DFT results

Lu<sub>2</sub>SiSe (P4/mmm, No. 123); LDA; volume 21.1 Å³/atom
Ga<sub>2</sub>Mg<sub>2</sub>Se<sub>3</sub>Te<sub>2</sub> (P-3m1, No. 164); r2SCAN+D3(BJ); volume 25.7 Å³/atom
hafnium zirconium vanadium nitride HfZrVN<sub>3</sub> (P-6m2, No. 187); r2SCAN+SOC; volume 10.8 Å³/atom
palladium platinum silver sulfide PdPtAgS<sub>3</sub> (C2/m, No. 12); HSE06; volume 19.0 Å³/atom
Zn2SiO4 (I-42m); PBEsol; volume 12.3 Å³/atom; vs expt.: Zn2SiO4 (R-3): volume 12.46 Å³/atom (diffraction)
NaYSSe (Cmmm, No. 65); r2SCAN-L; volume 23.7 Å³/atom
CSi2Ge2 (Cm); PET-MAD-S 1.6 (machine-learned potential); volume 16.7 Å³/atom
NaLiCdO2 (C2/m), +0.75% biaxial strain in the (001) plane; r2SCAN+D3(BJ); volume 12.6 Å³/atom
mercury zinc selenide Hg<sub>2</sub>ZnSe<sub>3</sub> (P3m1, No. 156), pressure: 8 GPa; HSEsol; volume 23.6 Å³/atom
Ag<sub>2</sub>MgGeSe<sub>4</sub> (I-42m, No. 121); r2SCAN; volume 25.9 Å³/atom
calcium mercury zinc sulfide Ca<sub>2</sub>HgZnS<sub>4</sub> (R3m, No. 160); LDA; volume 25.1 Å³/atom
manganese rhenium iron boride Mn<sub>2</sub>ReFeB<sub>4</sub> (Pm, No. 6); r2SCAN; volume 8.9 Å³/atom